Calculated properties

Calculations on As2 Ga1 In2 P1 (space group No. 156) with PET-OMat-S (machine-learned potential) yield a K0 of 54 GPa.
Calculations on V8Al2C3N3 (space group P3m1) with PET-OMat-S (machine-learned potential) yield a K0 of 211 GPa.
Calculations on SrSnS2 (space group P21/c) with SevenNet-0 (machine-learned potential) yield a K0 of 29 GPa.
Experiment gives InP (F-43m) a bulk modulus of 71 GPa (cubic). With GFN1-xTB (tight binding), we obtain for zinc-blende InP (space group F-43m) a K0 of 68 GPa.
Calculations on Cd1 F3 K1 (space group No. 221) (on the lattice of KMnF3) with SevenNet-0 (machine-learned potential) yield a K0 of 112 GPa.
In the lab, Si (Fd-3m) shows a bulk modulus of 98 GPa (isothermal). With GGA-PBE, we obtain for diamond cubic Si a K0 of 89 GPa.
In the lab, Y2O3 (Ia-3) shows a bulk modulus of 145 GPa. With PET-OMat-S+D3(BJ) (machine-learned potential), we obtain for hexagonal Y2O3 (space group No. 164) a K0 of 146 GPa.
Measurements on C1 Ta1 (Fm-3m) find a bulk modulus of 344 GPa (room-temperature experiment of Brown et al. 1966). Calculations on C1 Ta1 (space group No. 194) (started as NiAs type) with GGA-PBEsol yield a K0 of 316 GPa.